DFT results

Crystal & System & Theory & Lowest optical phonon at the zone centre (negative if imaginary) [cm⁻¹] & Mean electronic relative permittivity & Long-wavelength refractive index (mean over directions) & lab value \\
\hline
wurtzite BAs & (0001)-plane biaxial strain: +2%, cell clamped out of plane & DFT-PBE & 131.8 & 9.836 & 3.136 & unstrained BAs (F-43m): refractive index = 3.29 (at 657 nm, Fabry-Perot interference) \\